When CaYS2 [R-3m] is calculated with PET-OMat-S (machine-learned potential), the ΔHf is -2.08 eV/atom.

We ran AFQMC on CuNCO [Cmcm] and found that its cohesive energy is 4.288 eV/atom.

We ran HSE06 on CrGaNb2O8 [C2/m] and found that its mean atomic volume is 12.6 A^3/atom.

Experimentally, CdTe (F-43m) has a volume of 34.01 Å³/atom (diffraction). When wurtzite CdTe [P63mc] is calculated with PBEsol, the mean atomic volume is 34.2 A^3/atom.

We ran HSE06 on Bi₂HfBa [R3̄m] and found that its C13 is 35.94 GPa, its C33 is 81.25 GPa, its C44 is 38.98 GPa, its Hill-averaged Poisson ratio is 0.266, its polycrystalline longitudinal sound velocity is 3.048 km s⁻¹ and its shear sound speed (polycrystalline) is 1.720 km s⁻¹.

We ran PET-MAD-S 1.6 (machine-learned potential) on Al7P2As3Sb2 [R3m] (+1.5% biaxial strain in the (10-10) plane) and found that its total energy per atom referenced to zero strain is 4.294 meV per atom and its average in-plane stress (σxx + σyy)/2 (tensile > 0) is 1.903 GPa.

When Bi₂PdBaO₆ [R3] is calculated with PBEsol, the average electron effective mass is 1.59 m_e.

When Sn₂InSb [R3m] is calculated with BEEF-vdW, the density of states N(E) averaged over approximately EF ± 0.2 eV is 0.559 states/eV per atom and the average electron speed at the Fermi level is 8.567 10⁵ m/s.